Calculations on ZnTe (+2% strain applied along the [111] axis) with PBEsol yield a bulk modulus B of 49 GPa. In experiments on unstrained ZnTe (zincblende, F-43m), the bulk modulus is 51 GPa.
Calculations on B2 TiRu with PBEsol yield a bulk modulus B of 234 GPa.
Calculations on CdS in P63/mmc with PBEsol yield a bulk modulus B of 83 GPa. Experimentally, CdS (wurtzite, P63mc) has a bulk modulus of 62 GPa (298 K).
Calculations on LiF with LDA yield a bulk modulus B of 87 GPa. Experiment gives it a bulk modulus of 65 GPa (isothermal, static compression).
With PBEsol, we obtain for rock-salt TiN in Fm-3m (at 5 GPa) a bulk modulus B of 323 GPa. Experiment gives TiN (Fm-3m) at ambient pressure a bulk modulus of 282 GPa (powder, radial X-ray diffraction in a diamond-anvil cell at 54.7 degrees).
Calculations on cubic BaF2 in Fm-3m with LDA yield a bulk modulus B of 72 GPa. Measurements on it find a bulk modulus of 55.5 GPa (single crystal, 295 K, from single-crystal elastic constants).
With PBEsol, we obtain for RuIrCuAl in P4mm a bulk modulus B of 233 GPa.
Calculations on Cu3AlGa2O6 in C2/m, monoclinic with PBEsol yield a bulk modulus B of 172 GPa.
With MACE-MPA-0 (machine-learned potential), we obtain for VZr2CN2 in I4mm, tetragonal a bulk modulus B of 233 GPa.
With PBEsol, we obtain for SnSi3 in P-4m2, tetragonal a bulk modulus B of 76 GPa.
Calculations on Pt (pressurized to 5 GPa) with PBEsol yield a bulk modulus B of 317 GPa. As measured, Pt (Fm-3m) at ambient pressure has a bulk modulus of 278.3 GPa (300 K).
Calculations on SnSiGe2 in P-4m2, tetragonal with PET-OMAD-S (machine-learned potential) yield a bulk modulus B of 60 GPa.
With PBEsol, we obtain for zinc-blende BeSe in F-43m, cubic a bulk modulus B of 80 GPa. Experimentally, it has a bulk modulus of 92.2 GPa.
With PET-OMAD-S (machine-learned potential), we obtain for SrCa3O4 in Pm-3m, cubic a bulk modulus B of 105 GPa.
With PET-OMAD-S (machine-learned potential), we obtain for chalcopyrite LiGaSe2 a bulk modulus B of 37 GPa.
With PBEsol, we obtain for ZrTi3Ni4Sn4 in P-43m, cubic a bulk modulus B of 136 GPa.
Calculations on Hf3Be in P63/mmc, hexagonal with PET-OMAD-S (machine-learned potential) yield a bulk modulus B of 99 GPa.
Calculations on MgPt in P-6m2, hexagonal with PET-OMAD-S (machine-learned potential) yield a bulk modulus B of 120 GPa.
Calculations on NbAs in I41md, tetragonal (pressurized to 10 GPa) with PBEsol yield a bulk modulus B of 220 GPa. When NbAs (tetragonal, I41md) is measured, the bulk modulus is 180 GPa (high-pressure XRD).
Calculations on Ru3Pd in Pm-3m, cubic with PET-OMAD-S (machine-learned potential) yield a bulk modulus B of 290 GPa.
Calculations on rock-salt HfB with PBEsol yield a bulk modulus B of 182 GPa.
With PET-OMAD-S (machine-learned potential), we obtain for Sc4As3P in Pm-3m, cubic a bulk modulus B of 93 GPa.
Calculations on NaYS2 in R-3m, rhombohedral with LDA yield a bulk modulus B of 54 GPa.
With PBEsol, we obtain for Nb in Im-3m a bulk modulus B of 183 GPa. Experiment gives it a bulk modulus of 163.78 GPa (298 K).
With PBEsol, we obtain for In2GaP3 in I-4m2, tetragonal a bulk modulus B of 72 GPa.
Calculations on MoNbAlC in P-6m2, hexagonal with PBEsol yield a bulk modulus B of 195 GPa.
With PET-OMAD-S (machine-learned potential), we obtain for Al2PAs in P-4m2, tetragonal a bulk modulus B of 76 GPa.
Calculations on H2CdO2 in P-3m1 (-0.8% biaxial strain in the (0001) plane) with PBE+D3(BJ) yield a bulk modulus B of 49 GPa. Experiment gives unstrained H2CdO2 (P-3m1) a bulk modulus of 37.6 GPa (powder, 300 K, X-ray diffraction in a diamond anvil cell).
With PBEsol, we obtain for YRh3Ga in Pm-3m, cubic a bulk modulus B of 140 GPa.
Calculations on ScPd2Sn in Fm-3m, cubic (with the lattice vectors of YPd2Sn) with PBEsol yield a bulk modulus B of 88 GPa.
With PBE, we obtain for rock-salt CaS in Fm-3m (at 1 GPa) a bulk modulus B of 61 GPa. In experiments on CaS (Fm-3m) at ambient pressure, the bulk modulus is 56.7 GPa (298 K, isothermal).
Calculations on NbW3 in Fm-3m, cubic with PBEsol yield a bulk modulus B of 290 GPa.